| compound | symmetry | case | functional | remark | result | experiment |
|---|---|---|---|---|---|---|
| AuAlTe2(11-20) | R3m, rhombohedral | 6.7 Å thick layer | SevenNet-0 (machine-learned potential) | - | surface energy 0.06 J/m2 | - |
| LaRh2As2 | P4/nmm, tetragonal | - | DFT (PBE) | - | theoretical band gap 0.00 eV | band gap 0 eV (tetragonal CaBe2Ge2-type, metallic, no gap) |
| Mg2ZnS3(11-20) | P-3m1, trigonal | 7.3 Å thick layer | HSE06@PBE | - | theoretical smallest direct gap 2.663 eV | - |
| MgSiP2O8 | Amm2, orthorhombic | neutral V_P (site 1 of 2), 24-atom simulation cell | DFT (r2SCAN) | - | mean outward shift of the defect site's first shell of neighbours -0.051 Å; largest shift of a host atom 0.645 Å | - |
| alpha-Sn(110) | - | film thickness: 11.8 Å, termination: H | DFT (PBE) | - | electron affinity 3.97 eV | - |
| pyrite-type IrO2(001) | - | 9.7 Å thick layer | revPBE | - | density of states within about 0.2 eV of the Fermi level 0.752 states/eV per atom | - |
| AlCl3 | C2/m, monoclinic | two-dimensional structure, 1 layer thick | rev-vdW-DF2 | doubtful | hole mass (harmonic mean over directions) 1.970 m_e | - |
| rhombohedral Sb2Se3 | R-3m, rhombohedral | two-dimensional structure, 1 layer thick | PBE+D4 | - | electron affinity 4.80 eV | Sb2Se3 (Pnma): electron affinity 4.15 eV |
| PtSeTe | P3m1 | sheet, 1 layer | PBE+D3(BJ) | - | mean distance to the nearest neighbour 2.596 Å; height between the outermost atoms 2.732 Å; lattice constant a 3.844 Å | - |
| InAs | - | slab cut parallel to the (110) plane, around 9 angstroms thick, outermost arsenic swapped out for antimony | DFT (PBEsol) | - | mean distance to the nearest neighbour 2.652 Å; height between the outermost atoms 7.539 Å; distance from a replaced site to the nearest atom of the rest of the film 2.766 Å | - |
| In2AlAs3 | P3m1, trigonal | neutral V_Al (site 1 of 2), supercell size: 48 atoms, reference: pure elements | DFT (PBE) | - | formation energy 3.58 eV | - |
| Mg10InAs | Amm2 | neutral Mg vacancy (site 3 of 7), 36-atom cell | DFT (PBEsol) | - | density of states within about 0.4 eV of the Fermi level 0.394 states/eV per atom | - |